We ran r²SCAN+D3(BJ) on C22H14N2O2S [No. 15] (+1.6% (100) biaxial strain) and found that its strain energy is 0.293 meV per atom and its half-trace of the in-plane stress tensor (compression negative) is 0.265 GPa. When GaAs5 [Cc] (at 2 GPa) is calculated with rev-vdW-DF2, the volume per atom is 21.0 A^3/atom. We ran PET-OMAD-S (machine-learned potential) on TaMoN2 [No. 25] (Pmm2 chemical order, 33% hetero-pairs) and found that its volume per atom is 10.3 A^3/atom. We ran HSE06 on Hf2CoAl4 [No. 8] (at the lattice parameters of Ti2CoAl4) and found that its calculated E_gap is 0.00 eV. When Co2Ni3Pt5Cu6 [P1] (P1 order with 41% unlike pairs) is calculated with BEEF-vdW, the average DOS within approximately ±0.4 eV of the Fermi level is 1.001 states/eV per atom, the spin polarization near the Fermi level is -41.16 % and the largest on-site spin moment is 1.789 μB. When CoPt2Ni9 [No. 123] (ε_[100] = +0.8%, uniaxial) is calculated with r2SCAN, the net magnetization is 0.79 μB per atom. When PdCuSn4 [P4/mmm] (+0.75% uniaxial strain along [001]) is calculated with LDA, the calculated E_gap is 0.00 eV. We ran LC-ωPBE on Cd4SSe2Te [Amm2] (at 2 GPa) and found that its calculated E_g^dir is 5.694 eV. We ran PBEsol on HfPo [No. 194] (remark: doubtful) and found that its ⟨v_F⟩ is 4.011 10⁵ m/s. When ZnFeCr3AlSe8 [No. 160] is calculated with vdW-DF2 (remark: not the ground state), the calculated E_gap is 0.00 eV. We ran rVV10 on C16H11BrO [No. 1] and found that its calculated E_g^dir is 2.092 eV. When Sc2Pd2Sn [No. 127] is calculated with PBEsol, the stiffness matrix element C33 is 131.1 GPa, the stiffness matrix element C44 is 45.30 GPa, the Poisson's ratio (Voigt–Reuss–Hill average) is 0.352, the longitudinal sound velocity v_l (polycrystalline) is 4.657 km s⁻¹, the speed of sound (shear waves, polycrystal) is 2.227 km s⁻¹ and the θ_D^el is 282.0 K. When AgInTe2 (silver indium telluride) [No. 4] is calculated with B1WC (remark: doubtful: it includes the strain energy of another functional's geometry), the E − E(Pna21 ordering) is 33.58 meV per atom. When CaMg2As2O8 [No. 148] is calculated with PBEsol, the calculated E_g^dir is 3.344 eV. When Sr3WO6 (tristrontium tungstate) [No. 12] is calculated with HSE06, the calculated E_g^dir is 4.587 eV, the hole conductivity effective mass (directional harmonic mean) is 2.431 m₀ and the median energy of optical transitions is 9.591 eV. When LaNi4Ge [No. 65] is calculated with MACE-MPA-0 (machine-learned potential), the bulk modulus is 132 GPa. When ordered Mg0.5Cd0.25Hg0.25Se [No. 121] is calculated with mTASK, the hole conductivity effective mass (directional harmonic mean) is 0.479 m₀. We ran HSE06 on Si [C2/m] and found that its shortest bond length from Si to its first coordination sphere is 2.315 Å and its first-shell Si bond distance (max.) is 2.411 Å. We ran PBEsol+D3(BJ) on Zn2STe [I-42d] and found that its hole conductivity effective mass (directional harmonic mean) is 0.289 m₀. When Ca2ZnGe [No. 225] (at the lattice parameters of Ca2ZnSn) is calculated with PBEsol, the ⟨d_NN⟩ is 3.216 Å and the average distance from the Ge site to its 8 nearest neighbors is 3.216 Å. When Pb5Se4Te [P-3m1] is calculated with PET-OMat-S (machine-learned potential), the bulk modulus is 35 GPa. We ran LDA on Np2Pt2In [No. 127] (remark: not the ground state) and found that its enthalpy of formation is -0.17 eV/atom. When CSe2 [Pbcn] is calculated with HSE06+D3, the density is 2.747 g/cc, the ⟨d_NN⟩ is 1.687 Å, the a-axis lattice constant is 6.311 Å, the cell length b is 8.321 Å, the c-axis length is 7.826 Å and the mean distance between the Se site and its first-shell neighbors is 1.687 Å. Experimentally, Cs2RbBiF6 (Fm-3m) has a volume of 22.96 Å³/atom (diffraction). We ran PBEsol on Cs2RbBiF6 [No. 225] and found that its volume per atom is 23.4 A^3/atom. When LaPtPb2Si [No. 107] (ε_[110] = -2.4%, uniaxial) is calculated with HSE12, the calculated E_gap is 0.00 eV. When CaMoF6 [No. 225] is calculated with OFR2, the enthalpy of formation is -2.97 eV/atom. When Nb2NiAl3 [No. 194] is calculated with AM05, the average DOS within approximately ±0.4 eV of the Fermi level is 0.504 states/eV per atom. When In4Ga3P3As4 [R3m] is calculated with HSE06, the calculated E_g^dir is 0.754 eV. When Ti2Si2WC5 [No. 156] is calculated with PBEsol, the average DOS within approximately ±0.2 eV of the Fermi level is 0.392 states/eV per atom. When NiZnCl6 [No. 148] is calculated with r2SCAN, the hole conductivity effective mass (directional harmonic mean) is 1.277 m₀. When Cu2MoCl6 [No. 148] (+1.5% (0001) biaxial strain) is calculated with HSE06+D3(BJ), the largest on-site spin moment is 1.785 μB. We ran LDA+SOC on WAl5 [No. 155] (+2% (10-10) biaxial strain) and found that its average DOS within approximately ±0.2 eV of the Fermi level is 0.274 states/eV per atom, its strain energy is 10.95 meV per atom and its half-trace of the in-plane stress tensor (compression negative) is 5.770 GPa.